{"compound": "ordered Cd0.4Hg0.6Se0.4Te0.6(010)", "space_group": "Cm, No. 8", "system": "4.6-Å-thick slab", "method": "DFT (r2SCAN)", "EA [eV]": 3.71}
{"compound": "Sn2GeSTe2(11-20)", "space_group": "P3m1, No. 156", "system": "6.3-Å-thick slab", "method": "hybrid DFT (HSE06)", "EA [eV]": 4.02}
{"compound": "GST124", "space_group": "R3m, No. 160", "system": "two-dimensional crystal, 2-layer", "method": "DFT (r2SCAN)", "remark": "doubtful", "EA [eV]": 5.08}
{"compound": "InGaSb2", "space_group": "P3m1", "system": "(11-20) surface, 9.1 Å film", "method": "DFT (LDA)", "EA [eV]": 4.11}
{"compound": "BiSbSTe2", "space_group": "R3m, No. 160", "system": "two-dimensional crystal, 2-layer", "method": "r²SCAN+rVV10", "remark": "doubtful", "EA [eV]": 4.37}
{"compound": "β-tin(IV) nitride(0001)", "system": "3.4-Å-thick slab", "method": "DFT-PBE", "EA [eV]": 5.06}
{"compound": "indium(III) phosphide", "system": "thin film exposing the (110) face, thickness ~8 Å, N replacing the outermost P atoms", "method": "DFT-PBE", "EA [eV]": 4.63}
{"compound": "cassiterite (stannic oxide)", "system": "(100) surface, 12.1-Å-thick slab", "method": "DFT (r2SCAN)", "EA [eV]": 6.57, "experiment": "SnO2 (rutile, P42/mnm): electron affinity = 4.5 eV (approximate, from conduction band minimum versus vacuum)"}
{"compound": "ordered AgCl0.5Br0.5(11-20)", "space_group": "R-3m, No. 166", "system": "6.1-Å-thick slab", "method": "HSE06@PBE", "EA [eV]": 4.49}
{"compound": "rhombohedral molybdenum(IV) sulfide", "system": "two-dimensional crystal, 2-layer", "method": "PBE+D3(BJ)", "remark": "doubtful", "EA [eV]": 4.19, "experiment": "MoS2 (P63/mmc): electron affinity = 4 eV"}
{"compound": "Al6AsP2Sb3(010)", "space_group": "Cm, No. 8", "system": "18.6-Å-thick slab", "method": "PBE0@PBE", "EA [eV]": 3.83}
{"compound": "zincblende scandium mononitride(110)", "system": "5.1-Å-thick slab", "method": "DFT (r2SCAN)", "EA [eV]": 2.10}
{"compound": "ordered Mg0.5Cd0.5Te(11-20)", "space_group": "R3m, No. 160", "system": "9.3-Å-thick slab", "method": "DFT-PBE", "EA [eV]": 3.74}
{"compound": "wurtzite MgTe", "space_group": "P63mc", "system": "(11-20) surface, 20.5 Å film", "method": "PBE+D3(BJ)", "EA [eV]": 3.24}
{"compound": "α-germanium monosulfide", "system": "two-dimensional crystal, 2-layer", "method": "optB88-vdW", "EA [eV]": 3.28, "experiment": "GeS (Pnma): electron affinity = 4.11 eV (photoemission ionisation energy minus band gap)"}
{"compound": "InAl2SbAs2(100)", "space_group": "Imm2, No. 44", "system": "4.2-Å-thick slab", "method": "DFT (LDA)", "EA [eV]": 3.80}
{"compound": "ordered Mg0.4Cd0.6Te(11-20)", "space_group": "R3m, No. 160", "system": "4.6-Å-thick slab", "method": "DFT-PBEsol", "EA [eV]": 3.31}
{"compound": "diamond-cubic germanium(111)", "system": "13.1 Å film with H-terminated surfaces", "method": "DFT (LDA)", "EA [eV]": 3.41}
{"compound": "ordered In0.5Ga0.5N(010)", "space_group": "Pmc21, No. 26", "system": "17.7-Å-thick slab", "method": "DFT-PBE", "EA [eV]": 4.67}
{"compound": "CdHgS2", "system": "(11-20) film, about 8 Å thick ({110} on the underlying cubic axes)", "method": "DFT (LDA)", "EA [eV]": 5.02}
{"compound": "rutile-type silicon dioxide(110)", "system": "11.9-Å-thick slab", "method": "PBE+D3", "EA [eV]": 3.85, "experiment": "SiO2 (amorphous): electron affinity = 0.9 eV (298 K)"}
{"compound": "Y2HfGeO7(010)", "space_group": "Cm, No. 8", "system": "4.6-Å-thick slab", "method": "TPSS", "EA [eV]": 1.53}
{"compound": "In2AlAs3", "space_group": "I-4m2", "system": "(100) surface, 6.3 Å film", "method": "HSE06@PBE", "EA [eV]": 4.42}
{"compound": "zinc-blende InSb", "space_group": "F-43m", "system": "(110) surface, 13.8 Å film", "method": "DFT-PBEsol", "EA [eV]": 4.02, "experiment": "electron affinity = 4.59 eV (single crystal, (110) face, photoelectric threshold minus gap)"}
{"compound": "GeBi2SeTe3", "space_group": "R3m, No. 160", "system": "two-dimensional crystal, 1L nanosheet", "method": "rev-vdW-DF2", "remark": "doubtful", "EA [eV]": 4.62}
{"compound": "LiAgF2(10-10)", "space_group": "R-3m, No. 166", "system": "4.3-Å-thick slab", "method": "revPBE+D3(BJ)", "EA [eV]": 4.05}
{"compound": "ordered Ge0.5Si0.5O2(110)", "space_group": "C2221, No. 20", "system": "5.0-Å-thick slab", "method": "HSE06@PBE", "EA [eV]": 3.75}
{"compound": "2H-copper indium oxide(11-20)", "system": "5.0-Å-thick slab", "method": "PBEsol+D3", "EA [eV]": 4.40}
{"compound": "ScSb2Se4Br", "system": "sheet", "method": "rev-vdW-DF2", "EA [eV]": 4.53}
{"compound": "Ga3As2Sb(11-20)", "space_group": "P3m1, No. 156", "system": "4.1-Å-thick slab", "method": "RPBE", "EA [eV]": 3.51}
{"compound": "cesium hexachlorotungstate(IV)", "system": "thin film exposing the (110) face, thickness ~7 Å, Br replacing the outermost Cl atoms", "method": "hybrid DFT (HSE06)", "EA [eV]": 4.35}
{"compound": "Bi2Te2Se", "space_group": "R-3m, No. 166", "system": "two-dimensional crystal, 2-layer", "method": "PBE+D3", "EA [eV]": 4.59}